DFT (r2SCAN) gives Cu$_2$FeNi$_5$ (space group No. 139) a site moments (Fe) of 3.13 μB.
DFT (r2SCAN) predicts that SrLaGe (space group Pnma) has a site moments (Sr) of 0.09 μB, a site moments (La) of 0.34 μB and a site moments (Ge) of -0.03 μB.
DFT (r2SCAN) predicts that Eu$_2$LaO$_6$Ta (space group No. 12) has a site moments (Eu) of 6.70 μB.
DFT (r2SCAN) gives Al$_3$N$_4$Ti (space group No. 221) a site moments (Ti) of 0.14 μB.
r2SCAN+rVV10 gives RbPuTe2 (space group R-3m) a site moments (Pu) of 4.97 μB and a site moments (Te) of -0.08 μB.
r2SCAN+U predicts that melilite-type Eu$_2$MnO$_7$Si$_2$ has a site moments (Eu) of 6.78 μB and a site moments (Mn) of -4.04 μB. Experimentally, it has an ordered moment of 7.3 μB (for Eu, 3 K, neutron powder diffraction) and an ordered moment of 5 μB (for Mn, 3 K, neutron powder diffraction).
DFT (r2SCAN) predicts that Ti4CrIr3 (space group P4/mmm) has a site moments (Cr) of 1.00 μB.
r2SCAN+rVV10 predicts that Ba4BiSe2 (space group I41/amd) has a site moments (Ba) of 0.05 μB.
r2SCAN+U gives SrNi3Pd4O12 (space group Im-3) a site moments (Ni) of 1.57 μB and a site moments (Pd) of 0.10 μB.
DFT (r2SCAN) gives AlCe (space group No. 63) a site moments (Ce) of 0.99 μB. Experimentally, AlCe (Cmcm) has an ordered moment of 1.72 μB (polycrystal, for Ce, neutron scattering).
DFT (r2SCAN) gives BrEuHO (space group No. 12) a site moments (Eu) of 6.73 μB.
DFT (r2SCAN) predicts that Fe2Sc3B2N3 (space group I4/mmm) has a site moments (Fe) of 1.65 μB and a site moments (B) of -0.05 μB.
DFT (r2SCAN) gives Sr8Zn2Ga (space group C2/m) a site moments (Zn) of 0.20 μB and a site moments (Ga) of 0.26 μB.
DFT (r2SCAN) predicts that AuGaNi$_4$ (space group No. 12) has a site moments (Au) of 0.04 μB.
DFT (r2SCAN) predicts that vanadium antimonate (space group No. 109) has a site moments (V) of 1.51 μB.
DFT (r2SCAN) predicts that Co$_5$Ti$_4$Y (space group No. 123) has a site moments (Y) of -0.13 μB.
r2SCAN+U predicts that Fr3CeF6 (space group C2/m, monoclinic) has a site moments (Ce) of 0.93 μB.
r2SCAN+U predicts that Ag$_3$Ni$_3$O$_8$Pt (space group No. 12) has a site moments (Pt) of -0.12 μB.
DFT (r2SCAN) gives L10 NiPt (space group P4/mmm) a site moments (Ni) of 0.97 μB and a site moments (Pt) of 0.40 μB. As measured, Ni0.5Pt0.5 (alloy, Fm-3m) has an ordered moment of 0.28 μB (for Ni, magnetic diffuse neutron scattering) and an ordered moment of 0.17 μB (for Pt, magnetic diffuse neutron scattering).
DFT (r2SCAN) gives B$_2$Fe$_5$Hf$_2$Ta (space group No. 127) a site moments (Hf) of -0.05 μB.
DFT (r2SCAN) gives CoNi$_7$ (space group No. 187) a site moments (Co) of 2.07 μB.
r2SCAN+rVV10 gives C$_{10}$H$_{18}$N$_2$NiO$_8$ (space group No. 14) a site moments (Ni) of 1.68 μB.
DFT (r2SCAN) predicts that PtRu$_2$Y$_5$ (space group No. 140) has a site moments (Ru) of 0.07 μB.
r2SCAN+rVV10 predicts that Tl5NpS4 (space group C2/m) has a site moments (Np) of 3.55 μB.